- GeSi4C (Imm2): PET-MAD-S 1.6 (machine-learned potential) atomic volume 16.7 Å³/atom
- tetragonal Ba2SmV2O7 (I4/mmm): PBE+U atomic volume 13.9 Å³/atom
- WC-type molybdenum phosphide, P = 2.5 GPa: PET-OMat-S (machine-learned potential) atomic volume 14.3 Å³/atom; vs expt.: MoP (P-6m2) at ambient pressure: volume = 14.35 Å³/atom (diffraction)
- In3V3N8 (P-6): PET-OMat-S+D3(BJ) (machine-learned potential) atomic volume 14.8 Å³/atom